Simulation summary

With r²SCAN, we obtain for the Hf-Co-Cu compound Hf3Co8Cu [No. 160] an energy of formation of -0.2 eV per atom.

With PBEsol, we obtain for Pb2TiSnO6 (lead titanium tin oxide) [No. 225] an energy of formation of -1.9 eV per atom.

Calculations on the Nb-Fe-Zn compound Nb3Fe8Zn [No. 156] with PBEsol (remark: not the ground state) yield an energy of formation of -0.2 eV per atom.

Calculations on the Ru-Ir compound Ru7Ir [No. 123] with r²SCAN (remark: doubtful) yield an energy of formation of 0.4 eV per atom.

Calculations on CoNi3S4 (cobalt nickel sulfide) [No. 215] with SOGGA yield an energy of formation of -0.4 eV per atom.

Calculations on BaAgCu2 [R-3m] with vdW-DF-C09 yield an energy of formation of 0.0 eV per atom.

Calculations on U2Ru3Al [P63/mmc] with HSE06 (remark: doubtful: it includes the strain energy of another functional's geometry) yield an energy of formation of -0.5 eV per atom.

With MACE-MPA-0 (machine-learned potential), we obtain for NiAg8 [I4/mmm] an energy of formation of 0.1 eV per atom.

With PBEsol, we obtain for Na2MgI4 (sodium magnesium iodide) [No. 65] an energy of formation of -1.4 eV per atom.

Calculations on RuPt6Ni [P4/mmm] with MS0 (remark: doubtful: it includes the strain energy of another functional's geometry) yield an energy of formation of -0.1 eV per atom.

Calculations on TaNb2CN2 [No. 156] with PBEsol yield an energy of formation of -1.0 eV per atom.

Calculations on Mo4CrAlN2 [P-6m2] with PBEsol yield an energy of formation of -0.1 eV per atom.

Calculations on In2GaSbAs4 [I-42m] with PBEsol yield an energy of formation of 0.0 eV per atom.

Calculations on the Y-Co-Cu-Pd compound Y4CoCuPd [No. 10] with SevenNet-l3i5 (machine-learned potential) yield an energy of formation of -0.4 eV per atom.

With PBEsol, we obtain for the Ag-In compound AgIn [No. 99] (started as Cmm2) an energy of formation of 0.0 eV per atom.

Calculations on Cd2ZnSe2Te [I-4m2] with MS-B86bl (remark: doubtful: it includes the strain energy of another functional's geometry) yield an energy of formation of -0.5 eV per atom.

Calculations on the Sr-Pt-Pd-Pb compound Sr2PtPdPb4 [No. 38] with PBEsol yield an energy of formation of -0.5 eV per atom.

Calculations on CsRbBr2I4 [No. 166] with PBEsol yield an energy of formation of -1.0 eV per atom.

Calculations on Ta3NbC4 [Fmm2] with r2SCAN+rVV10 (remark: doubtful: it includes the strain energy of another functional's geometry) yield an energy of formation of -0.3 eV per atom.

Calculations on the Cr-Co-Al compound Cr6CoAl [No. 123] with PBEsol (remark: doubtful) yield an energy of formation of 0.1 eV per atom.

Calculations on W5AlN6 [P3m1] with HSE06 yield an energy of formation of -0.2 eV per atom.

Calculations on Pt5AuP [P4/mmm] with LDA yield an energy of formation of -0.2 eV per atom.

Calculations on Cu3SbSe4 [No. 121] with BLYP (remark: doubtful: it includes the strain energy of another functional's geometry) yield an energy of formation of -0.2 eV per atom. In the lab, it shows a formation enthalpy of -178 kJ/mol (at 298 K, by electromotive force measurements).

Calculations on GeSeTe [No. 71] with r2SCAN+D3(BJ)-ATM yield an energy of formation of -0.1 eV per atom.